{"formula": "InCu2BSe4", "sg": "I-4, No. 82", "xc": "M06-2X", "theoretical direct band gap [eV]": 4.611}
{"formula": "Al2MgS4", "sg": "R-3m, No. 166", "xc": "PBEsol+D3(BJ)", "lowest zone-centre optic mode frequency (negative when imaginary) [cm⁻¹]": 58.48}
{"formula": "rock-salt PbSe", "case": "(110) plane strained biaxially by -1%", "observed": "unstrained PbSe (Fm-3m): volume = 28.45 Å³/atom (120 K, diffraction)", "xc": "rev-vdW-DF2", "volume per atom [A^3/atom]": 29}
{"formula": "TaLaAs", "sg": "P4/nmm, No. 129", "xc": "SCAN", "formation energy per atom [eV/atom]": -0.8}
{"formula": "2H-MoTe2", "sg": "P63/mmc", "case": "-1.5% uniaxial strain along [0001], other dimensions held", "observed": "unstrained MoTe2 (P63/mmc): band gap = 1.0 eV (single crystal, resistivity versus temperature)", "xc": "DD-r²SCANH", "theoretical VBM–CBM gap [eV]": 1.0}
{"formula": "WNb3O8", "sg": "R3m, No. 160", "xc": "r²SCAN+D3(BJ)", "density [g/cm^3]": 6.786, "mean NN distance [Å]": 2.030, "lattice constant a [Å]": 5.851, "c lattice constant [Å]": 14.62, "Nb–neighbour distance averaged over the 6 closest atoms [Å]": 2.072, "W–neighbour distance averaged over the 6 closest atoms [Å]": 2.017}
{"formula": "K2Li2PtO4", "sg": "C2/m", "case": "+0.5% uniaxial strain along [001]", "xc": "HSE06", "lattice constant a [Å]": 11.79, "lattice constant b [Å]": 3.232, "c lattice constant [Å]": 6.038, "density [g/cm^3]": 5.368, "mean NN distance [Å]": 2.068, "smallest first-neighbour distance of oxygen [Å]": 1.834}
{"formula": "NiLaCa2Sr", "sg": "P4/mmm, No. 123", "case": "(100) plane strained biaxially by -2.25%", "xc": "HSE06", "lowest zone-centre optic mode frequency (negative when imaginary) [cm⁻¹]": 51.90}
{"formula": "In2MgO4", "sg": "P21/m, No. 11", "xc": "PBEsol", "formation energy per atom [eV/atom]": -1.8}
{"formula": "Ga3AlSi2O10", "sg": "Pnn2, No. 34", "xc": "PBEsol", "effective mass of electrons [m_e]": 0.38}
{"formula": "Cd4BeMgSe2Te4", "sg": "C2, No. 5", "case": "uniaxial [010] strain of +1%", "xc": "PBEsol", "lowest zone-centre optic mode frequency (negative when imaginary) [cm⁻¹]": 34.42}
{"formula": "SnAl2GeSe3S", "sg": "Cm, No. 8", "xc": "LDA", "compression modulus [GPa]": 46}
{"formula": "Al2MgSr", "sg": "R3m, No. 160", "xc": "optPBE-vdW", "DOS within ~0.2 eV of EF [states/eV per atom]": 0.613, "average Fermi velocity [10⁵ m/s]": 4.720}
{"formula": "WMo5", "sg": "Cmmm, No. 65", "xc": "HSE06", "formation energy per atom [eV/atom]": 0.0}
{"formula": "B19 WIr", "sg": "Pmma", "case": "+1.6% biaxial strain in the (001) plane", "xc": "PBEsol", "lowest zone-centre optic mode frequency (negative when imaginary) [cm⁻¹]": 85.48}
{"formula": "Pt2YMg", "sg": "P4/mmm, No. 123", "xc": "PET-MAD-S 1.6 (machine-learned potential)", "lowest zone-centre optic mode frequency (negative when imaginary) [cm⁻¹]": 77.30}
{"formula": "Mo3TiS5Te3", "sg": "P3m1, No. 156", "xc": "HSE06+D3(BJ)", "volume per atom [A^3/atom]": 19}
{"formula": "Ti2MgO4 spinel", "sg": "Fd-3m, No. 227", "xc": "HSE06", "remark": "without LO-TO splitting", "highest optical phonon frequency at Γ [cm⁻¹]": 648}
{"formula": "Hf3S2Se2Te2", "sg": "C2/m, No. 12", "xc": "HSE06+D3(BJ)", "DOS within ~0.4 eV of EF [states/eV per atom]": 0.094}
{"formula": "Co5Al4Ge", "sg": "P4/mmm", "xc": "r2SCAN", "DOS within ~0.2 eV of EF [states/eV per atom]": 0.338, "spin polarization near the Fermi level [%]": 32.99, "VRH shear modulus G [GPa]": 99.72, "E_Hill [GPa]": 253.4, "elastic modulus C11 [GPa]": 259.6, "elastic modulus C12 [GPa]": 142.0}
{"formula": "Cu2YMg2", "sg": "I4/mmm, No. 139", "xc": "r²SCAN+rVV10", "volume per atom [A^3/atom]": 19}
{"formula": "Al3Cu4Ti", "sg": "I4/mmm, No. 139", "xc": "r2SCAN", "density [g/cm^3]": 6.006, "mean NN distance [Å]": 2.545, "lattice constant a [Å]": 4.034, "c lattice constant [Å]": 13.01, "average distance from the Cu site to its 14 nearest neighbors [Å]": 2.761}
{"formula": "Pt2SSe", "sg": "P-4m2, No. 115", "xc": "rSCAN", "remark": "doubtful: it includes the strain energy of another functional's geometry", "formation energy per atom [eV/atom]": -0.4}
{"formula": "TiHfSi2", "sg": "Pmn21, No. 31", "xc": "PET-MAD-S 1.6 (machine-learned potential)", "formation energy per atom [eV/atom]": -0.8}
{"formula": "Au3Ta", "sg": "P4/mmm, No. 123", "xc": "r2SCAN", "300 K lattice-scattering resistivity in the basal plane [μΩ-cm]": 10.47, "c-axis resistivity due to electron-phonon scattering at room temperature [μΩ-cm]": 18.27, "λep": 0.406, "electronic mean free path at room temperature [nm]": 8.508}
{"formula": "Mg5CdS5Se", "sg": "P3m1, No. 156", "xc": "PBEsol", "Debye temperature from elastic wave velocities [K]": 291.5}
{"formula": "CsKPdCl4", "sg": "Pmmm", "xc": "HISS", "theoretical VBM–CBM gap [eV]": 4.1}
{"formula": "AlIn2Sb3", "sg": "Cm, No. 8", "xc": "HSE12s", "volume per atom [A^3/atom]": 26}
{"formula": "Pd2ZrSr", "sg": "P4/mmm, No. 123", "case": "(001) plane strained biaxially by -0.5%", "xc": "PET-OMAD-S (machine-learned potential)", "volume per atom [A^3/atom]": 21}
{"formula": "AgIrTi4", "sg": "P4/mmm, No. 123", "case": "at 4 gigapascals", "xc": "LDA", "DOS within ~0.2 eV of EF [states/eV per atom]": 0.540}
{"formula": "Rh2Re", "sg": "Cmcm, No. 63", "case": "(010) plane strained biaxially by +1%", "xc": "r2SCAN", "DOS within ~0.2 eV of EF [states/eV per atom]": 0.619, "energy difference ΔE with respect to the unstrained lattice [meV atom⁻¹]": 5.693, "mean in-plane stress σ∥ (positive = tensile) [GPa]": 6.371}
{"formula": "AlInCuLiTeS3", "sg": "P1, No. 1", "xc": "PET-OMAD-S+D3(BJ) (machine-learned potential)", "volume per atom [A^3/atom]": 21}